{"formula": "rhombohedral GeI₃", "sg": "No. 148", "case": "biaxial ε∥ = +1.5%, (101̄0) plane", "xc": "HSE06+D3", "computed electronic band gap [eV]": 2.92}
{"formula": "PtZr", "sg": "Pm-3m", "xc": "EAM (force field)", "mean atomic volume [A^3/atom]": 19.7, "measured": "volume 18.13 Å³/atom (diffraction)"}
{"formula": "cubic PtHf₃", "sg": "No. 223", "xc": "hybrid DFT (HSE06)", "min. optical phonon freq. at Γ (imag. as negative) [cm⁻¹]": 76.38}
{"formula": "Cu3Au-type Cu₃Pt", "case": "-3% [110] uniaxial strain", "xc": "MACE-MPA-0 (machine-learned potential)", "mean atomic volume [A^3/atom]": 12.8}
{"formula": "Ti3MoAl2", "sg": "Cmmm", "case": "on the lattice of Ti3MoGa2", "xc": "DFT (r2SCAN)", "mean density of states in a window of roughly ±0.2 eV centred on EF [states/eV per atom]": 0.404, "arithmetic mean of the Voigt and Reuss shear moduli [GPa]": 66.03, "E_Hill [GPa]": 173.4, "Hill-averaged Poisson ratio": 0.313, "aggregate compressional wave velocity VP [km/s]": 6.821, "isotropic aggregate VS [km/s]": 3.560}
{"formula": "orthorhombic MnAg₂BaTe₄", "sg": "No. 23", "xc": "DFT-PBEsol", "formation energy [eV/atom]": -0.39}
{"formula": "Xe", "sg": "Fm-3m", "xc": "PET-OMat-S+D3(BJ) (machine-learned potential)", "arithmetic mean of the Voigt and Reuss shear moduli [GPa]": 1.25, "E_Hill [GPa]": 3.34, "elastic constant C11 [GPa]": 4.43, "elastic constant C12 [GPa]": 2.69, "elastic constant C44 [GPa]": 1.60, "Hill-averaged Poisson ratio": 0.330}
{"formula": "WCl3Br", "sg": "C2/m", "xc": "rev-vdW-DF2", "mean atomic volume [A^3/atom]": 24.2}